First-principles data

Task: estimate the hybrid DFT (HSE06) result for In3Ga3PAs5 in Pmm2.
Answer: formation energy from the elements -0.39 eV/atom

Q: What does MACE-MPA-0 (machine-learned potential) give for MgCd3OTe3 in #6?
A: The formation energy from the elements is -0.71 eV/atom.

Task: estimate the DFT-PBEsol result for AlGe in #8.
Answer: formation energy from the elements 0.09 eV/atom

Q: What does DFT (LDA) give for BaSrCdAs2 in Cmc21?
A: The formation energy from the elements is -1.11 eV/atom.

Q: What does DFT (r2SCAN) give for Ba3Mg2Cu2P4 in #164?
A: The formation energy from the elements is -0.99 eV/atom.

Q: What does DFT (LDA) give for MnFe2In in Fm-3m?
A: The formation energy from the elements is 0.26 eV/atom.

Task: estimate the PBEsol+SOC result for InHI in Immm (remark: doubtful: it includes the strain energy of another functional's geometry).
Answer: formation energy from the elements -0.33 eV/atom

Q: What does DFT (LDA) give for PtNiCuAl3 in P4mm?
A: The formation energy from the elements is -0.63 eV/atom.

Q: What does mBEEF give for MgCu2SiS4 in #121?
A: The formation energy from the elements is -0.81 eV/atom.

Q: What does DFT (LDA) give for SrCu4P2 in R-3m?
A: The formation energy from the elements is -0.44 eV/atom.

Q: What does PET-OMat-S (machine-learned potential) give for In2GaNSb2 in #156?
A: The formation energy from the elements is 0.18 eV/atom.

Task: estimate the AM05 result for MnGa2Al6 in #189.
Answer: formation energy from the elements -0.09 eV/atom

Task: estimate the DFT (r2SCAN) result for Mg2Zn2STe3 in #6.
Answer: formation energy from the elements -0.83 eV/atom

Q: What does DFT (r2SCAN) give for CaWO4 in I41/amd?
A: The formation energy from the elements is -2.82 eV/atom.
Experiment gives CaWO4 (I41/a) a formation enthalpy of -2.837 eV/atom (298 K).

Task: estimate the DFT (r2SCAN) result for LaZn3Ge in #107 (remark: doubtful: it includes the strain energy of another functional's geometry).
Answer: formation energy from the elements -0.54 eV/atom

Task: estimate the PET-OMat-S (machine-learned potential) result for Ni2CuAl in I-4m2.
Answer: formation energy from the elements -0.33 eV/atom
When Ni2CuAl (alloy, Pm-3m) is measured, the formation enthalpy is -155.6 kJ/mol (high-temperature direct reaction calorimetry).